Computed values

compound & space group & system & method & remark & result & experiment \\
\hline
Cd6S2SeTe3 & No. 8 & - & PBE+D3 & - & CBM effective mass 0.08 m0 & - \\
NbSiC2 & P-4m2 & - & LDA & - & total density of states (TDOS) at EF 0.658 states/eV per atom; average band velocity magnitude at EF 3.440 10⁵ m/s & - \\
hcp zinc metal & - & +2% uniaxial strain along [0001], other dimensions held & PBE & - & DOS within ~0.2 eV of EF 0.189 states/eV per atom & - \\
In5PAs2Sb2 & No. 160 & -1% biaxial strain in the (0001) plane & PBE & - & lattice strain perpendicular to the (0001) planes 0.586 % & - \\
CaPbZrTiO6 & No. 6 & +1% biaxial strain in the (010) plane & SCAN & doubtful & CBM effective mass 1.13 m0 & - \\
zirconium ruthenium niobium nitride Zr2RuNb2N5 & No. 160 & - & PBEsol & - & ρ 8.316 g/cm3; mean nearest-neighbor separation 2.183 Å; unit-cell edge length a 3.180 Å; c 36.88 Å; average nearest-neighbor distance at the 6-coordinate Ru site 2.131 Å & - \\
SiGe & No. 51 & +3.6% shear strain between [010] and [100] & GW (G₀W₀@PBE) & - & calculated minimum vertical band gap 0.947 eV & - \\
lanthanum scandium aluminum oxide La2ScAlO6 & No. 123 & - & PBE & - & min. optical phonon freq. at Γ (imag. as negative) -113.2 1/cm & - \\
yttrium lutetium nickel antimonide YLu3Ni4Sb4 & No. 215 & at 6 GPa & r²SCAN+rVV10 & - & average volume per atom 19 Å3/atom & - \\
lithium chromium niobium oxide LiCrNbO4 & No. 95 & - & r2SCAN & doubtful: it includes the strain energy of another functional's geometry & formation energy -2.4 eV atom⁻¹ & - \\
CdPTe3 & C2/m & - & TPSS & - & calculated minimum vertical band gap 0.620 eV & - \\
Heusler MnPd2Al & No. 225 & - & PBEsol & - & ρ 8.659 g/cm3; mean nearest-neighbor separation 2.638 Å; unit-cell edge length a 6.092 Å; average nearest-neighbor distance at the 8-coordinate Pd site 2.638 Å & - \\
barium cadmium phosphide BaCd2P2 & No. 164 & - & PET-OMat-S (machine-learned potential) & without LO-TO splitting & highest-frequency Γ mode without LO–TO splitting 245 1/cm & highest zone-centre phonon = 262 cm⁻¹ (powder, Raman) \\
InGa3Se3S & P3m1 & +3% uniaxial strain along [1-100] & PBE0+D3(BJ)-ATM & - & calculated bandgap energy 1.8 eV & - \\
PtIr3GeSi3 & No. 6 & +1.6% uniaxial strain along [010] & MACE-MPA-0 (machine-learned potential) & - & energy relative to the unstrained structure 1.540 meV atom⁻¹; σ (uniaxial, tension positive) 2.070 GPa & - \\
cadmium(II) telluride & - & -1.2% uniaxial strain along [110] & revPBE & - & CBM effective mass 0.07 m0 & unstrained CdTe (zincblende, F-43m): electron mass = 0.11 m_e (300 K) \\